Computed values

With PBEsol, we obtain for In(Al) in CaMgPt2Al2 (P-3m1, No. 164) (1 out of 12) a density of states within about 0.4 eV of the Fermi energy of 0.358 states/eV per atom.
Calculations on V(Zn)^{0} in LaPt2Zn4 (P42/mnm, No. 136) (cell size N_atoms = 28) with PBEsol yield a density of states within about 0.4 eV of the Fermi energy of 0.407 states/eV per atom.
With r2SCAN, we obtain for V(O)^{0} (5-fold site) in Ca5Bi3O12 (P-62m, No. 189) (cell size N_atoms = 40) a density of states within about 0.4 eV of the Fermi energy of 0.076 states/eV per atom.
Calculations on Pd3Cu2 (I4/mmm) with r2SCAN+D3(BJ) yield a density of states within about 0.4 eV of the Fermi energy of 1.002 states/eV per atom.
Calculations on N(C) (next to 5 Ti and 1 V) in Ti2VC3 (I4/mmm, No. 139) (N doping level: 6.67%) with HSE06 yield a density of states within about 0.4 eV of the Fermi energy of 0.279 states/eV per atom.
With LAK, we obtain for TiTaPt2Al4 (Pmm2, No. 25) a density of states within about 0.4 eV of the Fermi energy of 0.592 states/eV per atom.
Calculations on a neutral Sc vacancy (next to 4 Cu and 8 Sc) in Sc5Cu2 (C2/c) (28-atom cell) with HISS yield a density of states within about 0.4 eV of the Fermi energy of 0.641 states/eV per atom.
With AM05, we obtain for SrCr2As2 (I4/mmm) (remark: not the ground state) a density of states within about 0.4 eV of the Fermi energy of 0.841 states/eV per atom, a spin polarisation in the vicinity of the Fermi level of 5.73 % and a largest on-site spin moment of 1.936 μ_B. Measurements on it find an ordered moment of 1.9 μB (for Cr, give or take 0.1, at 12 K, by neutron diffraction, on a polycrystal).
With LDA, we obtain for CaMgInZn4 (I-4m2, No. 119) a density of states within about 0.4 eV of the Fermi energy of 0.369 states/eV per atom.
With HSE06, we obtain for Nb3VN4 (P3m1, No. 156) a density of states within about 0.4 eV of the Fermi energy of 0.273 states/eV per atom.
With r2SCAN, we obtain for O(i)^{0} in Hf4CuSi (P4/mcc, No. 124) (cell size N_atoms = 24) a density of states within about 0.4 eV of the Fermi energy of 0.780 states/eV per atom.
With optB88-vdW, we obtain for I(Te) in ScPd5Te (P4/mmm, No. 123) (1 out of 4) a density of states within about 0.4 eV of the Fermi energy of 0.427 states/eV per atom.
Calculations on a neutral Ca vacancy in BaCaGa2Si2 (P63/mmc) (36-atom cell) with LDA yield a density of states within about 0.4 eV of the Fermi energy of 0.360 states/eV per atom.
With SG4, we obtain for phi-AgIn2 (I4/mcm, No. 140) a density of states within about 0.4 eV of the Fermi energy of 0.387 states/eV per atom.
Calculations on N substituting for O in La3BiO (R-3m) (1 in 9) with MS0 yield a density of states within about 0.4 eV of the Fermi energy of 1.009 states/eV per atom.
Calculations on AlGa2PAs2 (C2/m) with HSE06 yield a density of states within about 0.4 eV of the Fermi energy of 0.378 states/eV per atom and an excess enthalpy over a mechanical mixture of Immm Al3PAs2 and Immm Ga3PAs2 of 13.19 meV per atom.